Q: What does r2SCAN+U give for lanthanum magnesium titanate (P2_1/c)?
A: The shear modulus of elasticity is 91 GPa and the elastic modulus (E) is 228 GPa.

Q: What does r2SCAN give for the (10-11) surface of Y8ZnSc18N27 (P3m1)?
A: The surface energy per unit area is 1.59 J/m².

Task: estimate the vdW-DF3-opt2 result for SnSb2Te4 (R-3m).
Answer: mean atomic volume 32.4 Å³ per atom
Experiment gives SnSb2Te4 (R-3m) a volume of 31.94 Å³/atom (diffraction).

Task: estimate the a fit to the RPA's screening (on r2SCAN's bands) result for β-silicon nitride.
Answer: inverse range of the dielectric screening 1.44 Å⁻¹